Simulation summary

crystal	symmetry	case	method	remark	vacuum work function [eV]	measured
bcc Mo	-	(001) facet, 7.9 Å thick film	DFT-LDA	-	4.26	work function 4.4 eV (single crystal, (001) face)
orthorhombic Cu₂LiF₅	Cmcm	(001) facet, 14.6 Å thick film	DFT (PBEsol)	-	7.34	-
FeB-type TiSi	Pnma	(100) surface, 12.9 Å film	DFT (PBEsol)	-	2.98	-
dhcp Cu	-	(101̄0) facet, 6.7 Å thick film	DFT-LDA	-	5.04	Cu (Fm-3m): work function 4.7 eV (photoelectric)
orthorhombic W₂Ta	Fmmm	(001) facet, 6.8 Å thick film	DFT (PBEsol)	-	4.95	-
VNiSi	F-43m	(110) surface, 9.7 Å film	DFT (PBE)	-	4.67	-
hexagonal In₂CaP₂	P6₃/mmc	(112̄0) facet, 6.0 Å thick film	DFT (PBEsol)	-	4.22	-
orthorhombic NiSb₂	Pnnm	(001) facet, 11.7 Å thick film	DFT (PBE)	-	4.56	-
tetragonal Al₂NiCo	P4/mmm	(110) facet, 4.1 Å thick film	DFT (PBE)	-	4.76	-
tetragonal Ni₆SiSe₂	I4mm	(100) facet, 5.3 Å thick film	DFT (PBEsol)	-	4.78	-
CoNiBr4	C2/m	sheet, 2 layers	rev-vdW-DF2	-	6.02	-
2H-TaS₂	P6₃/mmc	freestanding sheet, 5-layer	DFT (PBE)	-	5.97	TaS2 (P63/mmc): work function 5.6 eV
NiCoFe	-	(100)-oriented film, t_film ≈ 12 Å, surface ∥ parent {0001}_hex, Mn replacing the outermost Co	DFT-LDA	doubtful	5.36	-
FeNi	-	(101)-oriented film, approximately 8 Å thick	DFT (PBE)	-	4.86	-
rhombohedral AlSb	R3̄m	freestanding sheet, 2-layer	PBE+D3(BJ)	-	4.08	AlSb (zincblende, F-43m): work function 4.86 eV
hexagonal Sn₃Rb	P6₃/mmc	(0001) facet, 8.1 Å thick film	vdW-DF-cx	-	1.90	-